First-principles data

Within DFT (PBE), RbNbO3 (rubidium niobate) in Pm-3m, no. 221 is found to have an a of 4.069 angstrom, a theoretical density of 5.579 g/cm3 and a mean NN distance of 2.203 angstrom.
Within DFT (PBEsol), Pt3Zn3Sn2 in Pmm2 (-1.6% uniaxial strain along [100]) is found to have an a of 4.001 angstrom, a lattice constant b of 5.741 angstrom, a c-axis length of 5.910 angstrom, a theoretical density of 12.46 g/cm3, a mean NN distance of 2.635 angstrom and a d_min(Sn–first shell) of 2.780 angstrom.
In4GaPSb4 in Cm, no. 8 (ε_biax = +2% in the (010) plane) was studied in DFT (PBE), where its a equals 15.34 angstrom, its lattice constant b equals 4.488 angstrom, its c-axis length equals 11.32 angstrom, its theoretical density equals 5.142 g/cm3, its mean NN distance equals 2.715 angstrom and its d_min(Sb–first shell) equals 2.720 angstrom.
CuSn3O4 in Pmm2 (at 4.5 GPa) was studied in PBE+D3(BJ), where its a equals 3.875 angstrom, its lattice constant b equals 7.370 angstrom, its c-axis length equals 4.272 angstrom, its theoretical density equals 6.584 g/cm3, its mean NN distance equals 2.066 angstrom and its mean distance d_avg of the 4 nearest atoms from the Cu site equals 1.947 angstrom.
Within DFT (PBEsol), Fe5Co6Pt2Ni in P4mm (+1.5% uniaxial strain along [110]) is found to have an a of 2.829 angstrom, a c-axis length of 20.21 angstrom, a theoretical density of 11.11 g/cm3, a mean NN distance of 2.416 angstrom, a d_min(Co–first shell) of 2.367 angstrom and a d_max from Co to its first coordination shell of 2.829 angstrom.
Co2Ag3Cu in P2/m, no. 10 was studied in DFT (PBEsol), where its a equals 4.757 angstrom, its lattice constant b equals 2.655 angstrom, its c-axis length equals 6.612 angstrom, its theoretical density equals 10.06 g/cm3, its mean NN distance equals 2.565 angstrom and its cell angle beta (conventional cell) equals 93.55 deg.
Within DFT (r2SCAN), PtCo3Ge2Si2 in Pm (-1% uniaxial strain along [001]) is found to have an a of 5.297 angstrom, a lattice constant b of 3.291 angstrom, a c-axis length of 5.964 angstrom, a theoretical density of 9.158 g/cm3, a mean NN distance of 2.317 angstrom and a d_min(Co–first shell) of 2.227 angstrom.
Within DFT (PBE), PbHfO2S in P4/mmm, no. 123 (pressure: 3 GPa) is found to have an a of 4.112 angstrom, a c-axis length of 5.133 angstrom, a theoretical density of 8.605 g/cm3, a mean NN distance of 2.328 angstrom and a mean distance d_avg of the 4 nearest atoms from the Pb site of 2.907 angstrom.
CaLaAuSi3 in Amm2 (-2.25% biaxial strain in the (001) plane) was studied in DFT (r2SCAN), where its a equals 4.151 angstrom, its lattice constant b equals 8.570 angstrom, its c-axis length equals 14.40 angstrom, its theoretical density equals 5.968 g/cm3, its mean NN distance equals 2.635 angstrom and its d_min(La–first shell) equals 3.143 angstrom.
PtPdSi2 in Pmn21, no. 31 (ε_biax = -2% in the (001) plane) was studied in DFT (PBE), where its a equals 3.508 angstrom, its lattice constant b equals 5.507 angstrom, its c-axis length equals 6.181 angstrom, its theoretical density equals 9.946 g/cm3, its mean NN distance equals 2.433 angstrom and its d_min(Si–first shell) equals 2.424 angstrom.
Within DFT (r2SCAN), Zr4AgCu in C2/m (+0.75% biaxial strain in the (010) plane) is found to have an a of 12.04 angstrom, a lattice constant b of 3.227 angstrom, a c-axis length of 6.577 angstrom, a theoretical density of 7.238 g/cm3, a mean NN distance of 2.921 angstrom and a d_min(Cu–first shell) of 2.897 angstrom.
Within DFT (PBE), AuSn8Sb in C222, no. 21 is found to have an a of 6.644 angstrom, a lattice constant b of 12.58 angstrom, a c-axis length of 6.776 angstrom, a theoretical density of 7.437 g/cm3, a mean NN distance of 2.955 angstrom and a d_min(Sn–first shell) of 2.929 angstrom.
Within PBE+D3(BJ), NbWMo2S8 in Pmm2, no. 25 (uniaxial [100] strain of -2%) is found to have an a of 3.126 angstrom, a lattice constant b of 11.97 angstrom, a c-axis length of 5.555 angstrom, a theoretical density of 5.794 g/cm3, a mean NN distance of 2.402 angstrom and a d_min(Nb–first shell) of 2.427 angstrom.
Li4MoCrO8 in Amm2, no. 38 (uniaxial [010] strain of -2.4%) was studied in DFT (PBEsol), where its a equals 6.295 angstrom, its lattice constant b equals 5.667 angstrom, its c-axis length equals 8.639 angstrom, its theoretical density equals 3.273 g/cm3, its mean NN distance equals 1.785 angstrom and its d_min(O–first shell) equals 1.641 angstrom.
Within DFT (r2SCAN), Ag3As (silver arsenide) in Pmm2, no. 25 (ε_biax = +1% in the (001) plane) is found to have an a of 3.018 angstrom, a lattice constant b of 4.740 angstrom, a c-axis length of 5.035 angstrom, a theoretical density of 9.189 g/cm3, a mean NN distance of 2.889 angstrom and a d_min(As–first shell) of 2.882 angstrom.
Hf3Ti4N7 in Immm was studied in DFT (PBE), where its a equals 3.108 angstrom, its lattice constant b equals 4.386 angstrom, its c-axis length equals 21.76 angstrom, its theoretical density equals 9.238 g/cm3 and its mean NN distance equals 2.159 angstrom.
Within DFT (PBE), CdMn3Te4 in R3m, no. 160 (ε_biax = +1.6% in the (0001) plane) is found to have an a of 4.635 angstrom, a c-axis length of 43.72 angstrom, a theoretical density of 4.825 g/cm3, a mean NN distance of 2.773 angstrom, a d_min(Cd–first shell) of 2.862 angstrom and a d_max from Cd to its first coordination shell of 2.870 angstrom.
Within DFT (PBEsol), GaAlPAs in Pmm2 (-1.6% uniaxial strain along [010]) is found to have an a of 3.935 angstrom, a lattice constant b of 3.873 angstrom, a c-axis length of 5.599 angstrom, a theoretical density of 3.943 g/cm3, a mean NN distance of 2.385 angstrom and a d_min(P–first shell) of 2.368 angstrom.
ScCu3In2O6 in C2/m, no. 12 (uniaxial [100] strain of -2.25%) was studied in DFT (PBE), where its a equals 11.51 angstrom, its lattice constant b equals 3.343 angstrom, its c-axis length equals 9.789 angstrom, its theoretical density equals 5.604 g/cm3, its mean NN distance equals 1.920 angstrom and its d_min(Cu–first shell) equals 1.829 angstrom.
Within DFT (PBE), RuRhCo8 in P3m1 (-2% uniaxial strain along [11-20]) is found to have an a of 2.572 angstrom, a c-axis length of 20.35 angstrom, a theoretical density of 9.754 g/cm3, a mean NN distance of 2.477 angstrom, a d_min(Rh–first shell) of 2.519 angstrom and a d_max from Rh to its first coordination shell of 2.615 angstrom.
Within DFT (PBE), LiNi6AsP3 in P-6m2, no. 187 is found to have an a of 6.744 angstrom and a c-axis length of 3.413 angstrom.
delta3-molybdenum mononitride (ε_biax = +1% in the (0001) plane) was studied in DFT (PBE), where its a equals 5.811 angstrom, its c-axis length equals 5.628 angstrom, its theoretical density equals 8.876 g/cm3, its mean NN distance equals 2.153 angstrom, its d_min(Mo–first shell) equals 2.139 angstrom and its d_max from Mo to its first coordination shell equals 2.235 angstrom. Measurements on unstrained MoN (P63mc) find a = 5.737, c = 5.619 Å (powder, neutron diffraction). Measurements on unstrained MoN (hexagonal) find a density of 9.2 g/cm³ (298 K).
HgSnBi2 in R3m was studied in DFT (PBE), where its a equals 4.888 angstrom, its c-axis length equals 23.26 angstrom, its theoretical density equals 7.631 g/cm3 and its mean NN distance equals 2.939 angstrom.
Ca2CrP2O9 in P21/m was studied in PBE+U, where its a equals 7.895 angstrom, its lattice constant b equals 5.709 angstrom, its c-axis length equals 8.347 angstrom and its cell angle beta (conventional cell) equals 113.8 deg.
Within DFT (PBEsol), Y5Ni2Bi in I4/mcm, no. 140 is found to have an a of 7.599 angstrom, a c-axis length of 13.34 angstrom, a theoretical density of 6.647 g/cm3 and a mean NN distance of 2.897 angstrom.
Within DFT (PBEsol), ordered W0.5Mo0.5Si2 in Cmme, no. 67 (ε_biax = -2% in the (010) plane) is found to have an a of 4.436 angstrom, a lattice constant b of 7.893 angstrom, a c-axis length of 8.871 angstrom, a theoretical density of 8.385 g/cm3, a mean NN distance of 2.570 angstrom and a d_min(W–first shell) of 2.576 angstrom.
Within DFT (PBEsol), Ag2TiWO6 in R3, no. 146 (pressure: 6 GPa) is found to have an a of 5.143 angstrom, a c-axis length of 15.76 angstrom, a theoretical density of 7.499 g/cm3, a mean NN distance of 1.943 angstrom and a mean distance d_avg of the 6 nearest atoms from the Ag site of 2.384 angstrom.
Within DFT (PBE), TiPt3Si4 in Pm, no. 6 (pressure: 4.5 GPa) is found to have an a of 5.549 angstrom, a lattice constant b of 3.529 angstrom, a c-axis length of 6.166 angstrom, a theoretical density of 10.25 g/cm3, a mean NN distance of 2.450 angstrom and a d_min(Pt–first shell) of 2.408 angstrom.
Within DFT (PBEsol), manganese(II) titanate-II (pressure: 2.5 GPa) is found to have an a of 5.130 angstrom, a c-axis length of 13.64 angstrom, a theoretical density of 4.831 g/cm3, a mean NN distance of 1.908 angstrom and a mean distance d_avg of the 6 nearest atoms from the Ti site of 1.985 angstrom. As measured, MnTiO3 (LiNbO3 structure (MnTiO3-II), R3c) at ambient pressure has a density of 4.68 g/cm³. As measured, MnTiO3 (R3c) at ambient pressure has a = 5.205, c = 13.7 Å.
Within DFT (PBE), W2MoGeSi5 in Cm, no. 8 (uniaxial [010] strain of -3%) is found to have an a of 12.20 angstrom, a lattice constant b of 4.454 angstrom, a c-axis length of 4.606 angstrom, a theoretical density of 9.145 g/cm3, a mean NN distance of 2.584 angstrom and a d_min(Mo–first shell) of 2.577 angstrom.
Within DFT (PBEsol), Fe2Co3Ni3 in P4mm is found to have an a of 3.488 angstrom, a c-axis length of 6.961 angstrom, a theoretical density of 9.108 g/cm3 and a mean NN distance of 2.455 angstrom.
Within DFT (PBEsol), CuO (copper(II) oxide) in P42/mmc, no. 131 (ε_biax = -1.2% in the (001) plane) is found to have an a of 2.862 angstrom, a c-axis length of 5.151 angstrom, a theoretical density of 6.259 g/cm3, a mean NN distance of 1.925 angstrom, a d_min(Cu–first shell) of 1.925 angstrom and a d_max from Cu to its first coordination shell of 1.925 angstrom. In the lab, unstrained CuO (tenorite, C2/c) shows a density of 6.5 g/cm³.